Compound; Space group; System; Method; Volume per atom [Å^3/atom]; experiment
Au₃Ag₄; Immm, No. 71; +1.2% [010] uniaxial strain; HSEsol; 16.9; -
Ca₃Al₂Te₆; R3, No. 146; -; MACE-MPA-0 (machine-learned potential); 38.7; -
ordered ScP₀.₂₅As₀.₇₅; Cmmm, No. 65; -; r2SCAN; 20.1; -
Ir₃Ga₂Al; P4/mmm, No. 123; -; HSE06; 13.6; -
BaCuPF; P4/nmm, No. 129; -; HSE06; 19.5; -
zinc-blende GaSb; F-43m; at 1.5 GPa; vdW-DF3-opt2; 28.2; -
Ga5Al3Sb2As6; Amm2; -; r2SCAN; 24.3; -
β-elemental tin; I4₁/amd, No. 141; -; TPSS; 27.6; volume 27.05 Å³/atom (diffraction)
Ta₂NbCo₆Ga₃; Immm, No. 71; -; MACE-MPA-0 (machine-learned potential); 13.0; -
nickel monoboride (NiB); P6₃/mmc, No. 194; -; r²SCAN+rVV10; 8.3; NiB (Cmcm): volume 8.02 Å³/atom (diffraction)
ordered Cd₀.₂₅Hg₀.₂₅Zn₀.₅S; Cm, No. 8; under 6 GPa pressure; MS0; 20.9; -
CsAu₃Te₂; P-3m1, No. 164; -; rMS-RPBEl; 46.5; -